Calculated properties

At the DFT (PBE) level, sodium periodate (NaIO₄) in #2 shows a formation energy of -0.6 eV per atom. Experimentally, NaIO4 (I41/a) has a formation enthalpy of -429.28 kJ/mol (298 K).

At the r²SCAN+rVV10 level, TaWS in P4/nmm shows a volume of 17 Å³ per atom.

At the r²SCAN+U level, KFeO2 in Ima2 shows a magnetic moment of 0.0 μB per atom.

At the r2SCAN meta-GGA level, double perovskite strontium gadolinium tantalate shows a volume of 14 Å³ per atom.

At the r2SCAN meta-GGA level, FeCoSi in #44 shows a formation energy of -0.4 eV per atom.

At the r²SCAN+rVV10 level, Be₃TiN₃ in #194 shows a calculated band gap of 0.0 eV.

According to r²SCAN+rVV10, SrCaAs in I4/mmm has a volume of 30 Å³ per atom.

According to DFT (PBE), alpha-aluminum has a shear modulus of 30 GPa and a Young's modulus of 80 GPa. In the lab, it shows a shear modulus of 26.1 GPa (fcc, polycrystal) and a Young's modulus of 69 GPa (wire).

According to r²SCAN+rVV10, Ag₃I₂Br in #164 has a density of 6.88 g/cm³, an energy above competing phases of 13 meV/atom and a cohesive energy of 2.63 eV/atom.

At the HSE06 hybrid DFT level, BaO in P4/nmm shows a calculated band gap of 4.8 eV. When BaO (rocksalt, Fm-3m) is measured, the band gap is 4.0 eV.

According to r2SCAN meta-GGA, BaCdOS in #62 has a volume of 24 Å³ per atom.

At the HSE06 hybrid DFT level, Ba₃OsON₄ in #140 shows a calculated least direct gap of 2.38 eV.

According to r²SCAN+rVV10, RbLaZnTe₃ in #63 has a volume of 36 Å³ per atom.

According to HSE06 hybrid DFT, Rb₂Nb₃Tc₃Te₆ in #174 has a calculated band gap of 1.1 eV.

According to HSE06 hybrid DFT, LiMg₃GaO₅ in #12 has a calculated band gap of 6.2 eV.

According to r²SCAN+rVV10, lithium iron sulfide (Li₂FeS₂) in #156 has a formation energy of -1.1 eV per atom.

At the r²SCAN+rVV10 level, Cs₂SiH₂Br₄ in #136 shows a formation energy of -1.1 eV per atom.

At the r2SCAN meta-GGA level, LiWS₂ in #216 shows a formation energy of -1.0 eV per atom.

According to an optimally tuned hybrid, chalcopyrite magnesium silicon phosphide has a calculated band gap of 2.2 eV. In the lab, it shows a band gap of 2.03 eV (chalcopyrite, 298 K, pseudodirect, E perpendicular to c, photoconductivity).

According to DFT (PBE), Sr₈Cu₃In₄N₅ in #71 has a formation energy of -0.5 eV per atom.

At the r2SCAN meta-GGA level, EuW₂Si₂C in #123 shows a bulk modulus of 176 GPa.

According to r2SCAN meta-GGA, HfZrN₃ in #55 has a formation energy of -1.5 eV per atom.

According to r2SCAN meta-GGA, CuHgF₄ in #140 has a largest atomic moment of 0.75 μB, a magnetisation of 0.00 T and a lead of parallel spins over the best other order of -1 meV per magnetic atom.

At the r²SCAN+rVV10 level, CsNa2I3 in Immm shows a bulk modulus of 14 GPa.

According to DFT (PBE), LaGaN2 in P21/c has a magnetic moment of 0.0 μB per atom.

At the r²SCAN+rVV10 level, K₂AgNbS₄ in #82 shows a density of 3.11 g/cm³, an energy above competing phases of 54 meV/atom and a cohesive energy of 4.12 eV/atom.

According to r2SCAN meta-GGA, LuMnRhPd in #216 has a calculated band gap of 0.0 eV.

At the DFT (PBE) level, La₃Os₂Cu₂Br₂ in #156 shows a volume of 28 Å³ per atom.

According to r2SCAN meta-GGA, Fe5B2P in I4/mcm has a volume of 10 Å³ per atom. Experiment gives it a volume of 9.70 Å³/atom (diffraction).

According to r2SCAN meta-GGA, MgZrSe₂ in #194 has a density of 5.60 g/cm³, an energy above competing phases of 82 meV/atom and a cohesive energy of 4.55 eV/atom.

At the HSE06+D3 level, LiAuS in #63 shows a calculated least direct gap of 2.64 eV, a density of 7.16 g/cm³ and an energy above competing phases of 76 meV/atom.

According to r²SCAN+U fit to orders, Mn₂FeCrO₆ in #73 (transition: Curie) has a mean-field Curie temperature by the fit to orders of 253 K, a Curie-Weiss temperature by the fit to orders of -108 K, a magnon bandwidth by the fit to orders of 83 meV and a spin-wave stiffness by the fit to orders of 177 meV Å².